DFT results

## TiMoBAs [P-3m1]
r²SCAN results
D_calc: 6.87 g cm⁻³
energy above the convex hull of competing phases: 209 meV atom⁻¹
cohesive energy (E_coh): 5.43 eV per atom
DOS(EF): 0.29 per eV per atom

## K3CuAu2As2 [C2/m]
HSE results
theoretical band gap Eg: 1.38 eV

## KCu4As2 [R-3m], wavelength: 633, thickness: 10
r2SCAN+rVV10 results
minimum plasma energy over polarizations: 0.42 eV
transparency bandwidth above the lowest plasmon energy: 0.00 eV
reflectance R at λ = 633 nm: 38 %
LSPR quality factor −ε′/ε″ (λ = 633 nm): 0.00
L*: 69
redness (a*): -4

## CsYTe2 [R-3m]
HSE results
theoretical smallest direct band-gap energy Eg,dir: 2.53 eV

## Pb3In2Se3Cl2 [R3m]
r2SCAN+rVV10 results
D_calc: 6.43 g cm⁻³
energy above the convex hull of competing phases: 75 meV atom⁻¹
cohesive energy (E_coh): 3.30 eV per atom

## NaAuSe [Cmcm]
r²SCAN results
volume per atom: 25.2 A^3/atom

## ScHfP2 [R-3m]
r²SCAN results
volume per atom: 18.2 A^3/atom

## Y2HgH2 [I4/mmm]
r²SCAN results
resistivity ρ at 300 K: 30.3 uOhm cm

## Na2PdCl4 [P4/m]
r²SCAN results
D_calc: 2.87 g cm⁻³
energy above the convex hull of competing phases: 22 meV atom⁻¹

## CsRbO [F-43m]
the Bethe-Salpeter equation (on r2SCAN's bands) results
BSE-calculated electron–hole binding energy of the lowest-lying spin-singlet exciton: 0.639 eV
energy offset ΔE of the lowest optically bright exciton from the lowest singlet state: 356 meV
singlet–triplet energy gap ΔEST: 3.9 meV

## LiYRuH6 [F-43m]
r²SCAN results
enthalpy of formation: -0.62 eV per atom

## Lu2Te3 [Fddd]
r²SCAN results
optical dielectric constant: 8.59

## Pt3Te2 [R-3m]
r²SCAN results
r.m.s. velocity on the Fermi surface: 7.19 10⁵ m/s
in-plane ⟨ωp⟩ (r2SCAN): 6.13 eV

## Li2Mg3As3 [I-4m2]
phonons alone in r2SCAN, at 300 K results
mean free path of conduction electrons at 300 K with the r2SCAN meta-GGA: 3.8 nm

## Zr5Sb4 [P63/mcm], compare: mixture
LDA against the same mixture results
E(compound) − E(competing-phase mixture) in DFT-LDA: 38 meV atom⁻¹

## LiZnNb3O9 [Cc]
HSE results
theoretical band gap Eg: 4.28 eV

## In2Te2BrCl [Pm]
r2SCAN+rVV10 results
low-frequency dielectric constant: 10.3

## SrLaAlO4 [I4mm]
HSE results
theoretical smallest direct band-gap energy Eg,dir: 4.77 eV

## Sc2Zr3S7 [P-1]
r²SCAN results
total solar absorptance of a smooth, flat surface: 55 %
daylight transmittance at a film thickness of 200 nm: 2 %

## Mg5Ga3Sn [Amm2]
r2SCAN, for the best-conducting or the mean polarisation results
lowest plasmon energy ħω_p (highest-conductivity or averaged polarization): 13.04 eV

## ordered Hf0.4Zr0.6Si [Cmcm]
PBEsol, quasi-harmonic to first order results
average linear thermal expansion coefficient at 300 K (PBEsol): 7.4 ×10⁻⁶ K⁻¹
average linear thermal expansion coefficient from 300 to 1000 K calculated with PBEsol: 8.1 ×10⁻⁶ K⁻¹
Grüneisen γ (PBEsol, 300 K): 1.57
thermal pressure coefficient αK_T at 300 K (PBEsol): 3.37 MPa/K

## Cs2LiYCl6 [P-3m1]
r2SCAN+rVV10 results
theoretical band gap Eg: 5.46 eV
lab value: Cs2LiYCl6 (Fm-3m): band gap 7.5 eV (estimate from optical spectroscopy)

## Ca6Ti5GeO18 [P21/c]
r²SCAN results
volume per atom: 11.0 A^3/atom

## Li2NiSn2 [I4/mmm]
r²SCAN results
enthalpy of formation: -0.18 eV per atom